DFT results

Calculations on BaPtGe (P-6m2, no. 187) with DFT (PBEsol) yield a ρλ product along [001] of 22.98 10⁻¹⁶ Ω m².
With DFT (r2SCAN), we obtain for ScPb2NbO6 (Amm2) (-1% biaxial strain in the (001) plane) an a of 7.982 Å, a unit-cell edge length b of 5.783 Å, a lattice parameter c of 5.993 Å, a volumetric mass density of 7.782 g/cm^3, a mean NN distance of 2.031 Å and a min. O–1NN distance of 1.857 Å.
Calculations on BaTm2NiSe5 (I4/mcm, no. 140) with DFT (PBE) yield an a of 7.876 Å and a lattice parameter c of 14.11 Å.
Calculations on C15 ZrV2 (Fd-3m) with AM05 yield a density of states within about 0.2 eV of the Fermi energy of 2.099 states/eV per atom.
Calculations on ordered Cd0.5Hg0.5S0.5Se0.5 (R3m, no. 160) (-1.5% [0001] uniaxial strain) with Stillinger-Weber (force field) yield an E(ε) − E(0) of 1.525 meV atom⁻¹ and a longitudinal stress in uniaxial tension (+) or compression (−) of -1.228 GPa.
With SevenNet-0+D3(BJ) (machine-learned potential), we obtain for Lu2AsPO8 (I-4m2, no. 119) an elastic stiffness constant C44 of 65.11 GPa.
Calculations on KLaPt2Sb2 (Pmm2, no. 25) with DFT (PBE) yield a formation energy per atom of -0.7 eV atom⁻¹.
Calculations on ScBN2 (P3m1, no. 156) (in the AlBN2 lattice) with DFT (PBE) yield a lowest ω_opt(Γ) (< 0 if imaginary) of 198.5 cm^-1 and an average high-frequency dielectric constant of 8.245.
Calculations on ordered Sn0.25Ge0.5Si0.25O2 (C2/m, no. 12) with DFT (PBEsol) (remark: without LO-TO splitting) yield a highest optical phonon frequency at Γ of 816 cm^-1.
Calculations on ordered NiGe0.5Si0.5 (Pmc21, no. 26) (+3% biaxial strain parallel to (001), zero out-of-plane strain) with SevenNet-l3i5 (machine-learned potential) yield an E(ε) − E(0) of 21.57 meV atom⁻¹ and an average in-plane stress (tensile positive) of 8.320 GPa.
Calculations on Sc2GaB3N6 (Cm) with DFT (PBEsol) (remark: doubtful) yield an electron effective mass of 0.72 m_e.
With SevenNet-0 (machine-learned potential), we obtain for Zr3HfO8 (Amm2) (-3% uniaxial strain along [100], other dimensions held) an E(ε) − E(0) of 11.12 meV atom⁻¹ and a longitudinal stress in uniaxial tension (+) or compression (−) of -10.46 GPa.
Experiment gives NaScO2 (R-3m) at ambient pressure a volume of 11.77 Å³/atom (diffraction). With SevenNet-l3i5 (machine-learned potential), we obtain for NaScO2 (I41/amd, no. 141) (under 6 GPa) a volume per atom of 11 A^3/atom.
With GLLB-SC, we obtain for an ultrathin sheet of ordered AlTe0.5Se0.5 a computed lowest direct band-gap energy E_dir of 3.426 eV.
Calculations on hafnium silicon selenide (P4/nmm, no. 129) (in the HfSiS lattice) with RPBE yield a density of states within about 0.2 eV of the Fermi energy of 0.153 states/eV per atom.
Calculations on ordered MnS0.5Te0.5 (Pm, no. 6) (+1.5% axial strain along [100] at fixed cross-section) with DFT (PBE) (remark: doubtful: the gap is so narrow that the bands may be inverted) yield a harmonic mean of the directional hole effective masses of 0.543 m_e.
Calculations on zirconium(IV) chloride (P2/c, no. 13) ((010) biaxial strain, ε = +2.4%) with DFT (PBEsol) yield a computed lowest direct band-gap energy E_dir of 3.453 eV.
As measured, AlCu (C2/m) at ambient pressure has a volume of 14.03 Å³/atom (diffraction). With PET-OMAD-S (machine-learned potential), we obtain for AlCu (Pm-3m, no. 221) (under 4 GPa) a volume per atom of 13 A^3/atom.
With PET-MAD-S 1.6+D3(BJ) (machine-learned potential), we obtain for ordered In0.5Ga0.5S (R3m, no. 160) a volume per atom of 24 A^3/atom.
Calculations on Tl2Y2S3O (Pm, no. 6) (+2% biaxial strain parallel to (001), zero out-of-plane strain) with DFT (PBEsol) yield a mean NN distance of 2.616 Å, a min. Y–1NN distance of 2.179 Å and a longest Y–X distance (X = first-shell neighbor) of 2.262 Å.
With DFT-LDA, we obtain for Si2CGe (Pmn21) (-0.75% biaxial strain in the (001) plane) a computed energy gap of 0.0 eV.
With DFT (PBE), we obtain for Ta4GeAlC2 (P-6m2, no. 187) (in the Zr4GeAlC2 lattice) a density of states within about 0.2 eV of the Fermi energy of 0.460 states/eV per atom.
When Na (Im-3m) is measured, the volume is 37.98 Å³/atom (78 K, diffraction). Calculations on Na (Im-3m) with DFT (PBE) yield a volume per atom of 37 A^3/atom.
When unstrained TiO2 (anatase, I41/amd) is measured, the band gap is 3.2 eV. Calculations on anatase titania (I41/amd, no. 141) ((001) biaxial strain, ε = -1%) with GW (G0W0 from PBE) yield a computed energy gap of 3.7 eV.